Simulation summary

orthorhombic Bi8 Cs1 Ni8 [Cmmm]
functional: r2SCAN+rVV10
formation energy: 0.07 eV per atom

Li3Hg2Re3O12 [I-4m2]
functional: DFT-r2SCAN
cell volume per atom: 22.6 Å^3/atom

tetragonal Ac1 Ag1 Se2 [I4/mcm]
functional: r2SCAN+rVV10
formation energy: -1.45 eV per atom

orthorhombic Cs1 Lu3 O5 [Pnma]
functional: DD-r2SCANH with spin-orbit coupling
computed energy band gap: 6.44 eV

trigonal Mn1 Nb1 O6 Sb1 [P312]
functional: r2SCAN+U
formation energy: -2.22 eV per atom

orthorhombic B5 Ta2 W1 [Cmcm]
functional: DFT-PBE
cell volume per atom: 9.5 Å^3/atom

trigonal Cl6 Na1 Ta1 [P312]
functional: r2SCAN+rVV10
net magnetization: 0.00 μB/atom

Sr3Mg2Zn4Ga6 [I4/mmm]
functional: DFT-r2SCAN
formation energy: -0.40 eV per atom

CuBe2AlS4 [Pc]
functional: DFT-PBE
cell volume per atom: 16.5 Å^3/atom

tetragonal Ga2 Ir4 Na1 [P42/mnm]
functional: DFT-r2SCAN
mass density: 13.59 g cm⁻³
cohesion energy: 5.18 eV per atom
Fermi-level density of states: 0.73 per eV per atom

tetragonal C2 Ni1 V2 [I4/mmm]
functional: DFT-r2SCAN
cell volume per atom: 9.6 Å^3/atom

Mg2CdBi2 [R3m]
functional: DFT-r2SCAN
net magnetization: 0.00 μB/atom

rhombohedral Cs1 F7 Rh1 [R3]
functional: DFT-r2SCAN
net magnetization: 0.33 μB/atom

tetragonal Be2 H7 La1 [P41212]
functional: DFT-r2SCAN
cell volume per atom: 8.0 Å^3/atom

rhombohedral Gd1 Li1 S2 [R-3m]
functional: DFT-r2SCAN
formation energy: -2.07 eV per atom

TbIrBi [P63mc]
functional: DFT-r2SCAN
formation energy: -0.65 eV per atom

cubic Os1 Se1 Te1 [P213]
functional: DFT-r2SCAN
rigidity modulus: 104 GPa
elastic modulus (E): 253 GPa

rhombohedral Bi2 Se2 Te1 [R-3m]
functional: DFT-HSE06
computed min. direct gap: 0.36 eV
experimental value: Bi2 Se2 Te1 (alloy, R-3m): band gap 0.25 eV (ARPES at 10-80 K)

orthorhombic As1 Mg2 N3 [Cmc21]
functional: DFT-HSE06
formation energy: -0.46 eV per atom

rhombohedral C2 N3 Ta1 Ti4 [R-3m]
functional: DFT-r2SCAN
net magnetization: 0.00 μB/atom

tetragonal Ag2 Cd1 S2 [I-42d]
functional: r2SCAN+rVV10
computed energy band gap: 1.32 eV

orthorhombic Ni2 O4 Zn1 [Imma]
functional: r2SCAN+U
cell volume per atom: 10.2 Å^3/atom

trigonal Ag1 Br6 Mn1 Sb1 [P312]
functional: r2SCAN+U+rVV10
mass density: 4.89 g cm⁻³
energy relative to competing phases: 25 meV per atom

orthorhombic Fe1 Na2 O3 [Fddd]
functional: r2SCAN+U
maximum magnetic moment on an individual atom: 3.25 Bohr magnetons
saturation magnetization: 0.00 T
energy of the lowest non-ferromagnetic order relative to the ferromagnetic state: -71 meV per magnetic atom